DFT results

Task: estimate the HSE06 result for InGaS2 [Pmn21].
Answer: calculated E_g 2.82 eV

Task: estimate the HSE06 result for Rb2InIrTe2S2 [R-3m].
Answer: calculated E_g 0.75 eV

Q: What does r2SCAN, with faces that a learned potential relaxed and DFT didn't give for Ti5AlPb2 [P4/mmm] (face: (0 0 1))?
A: The E_form of a 5 nm particle from MLFF-relaxed slabs not re-relaxed in DFT is 0.118 eV per atom.

Task: estimate the r2SCAN result for a (112)-oriented CaLaInSnO6 surface [Pc].
Answer: surface formation energy 1.32 J/m2

Q: What does r2SCAN+rVV10 give for Cs3BiSe4 [P2_12_12_1]?
A: The modulus of rigidity is 6 GPa and the modulus of elasticity in tension is 17 GPa.

Task: estimate the r2SCAN result for Ca10V6O25 [P1].
Answer: bulk modulus B 64 GPa

Task: estimate the r2SCAN+rVV10 result for AgTiP2S6 [C2].
Answer: crystallographic density D_x 3.24 g/cm3, decomposition energy (negative if stable) 21 meV per atom and cohesive energy per atom 3.98 eV per atom

Task: estimate the r2SCAN result for zavaritskite (BiOF).
Answer: mean atomic volume 14.5 Å³ per atom
When it is measured, the volume is 14.66 Å³/atom (diffraction).